Calculated properties

Calculations on YNi2Si2 in I4/mmm with DFT-r2SCAN yield a formation energy from the elements of -0.9 eV per atom.

As measured, SiAs2 (Pbam) has a formation enthalpy of -11.1 kJ/mol (298 K, direct synthesis drop calorimetry). With r2SCAN+rVV10, we obtain for orthorhombic SiAs2 a formation energy from the elements of -0.1 eV per atom.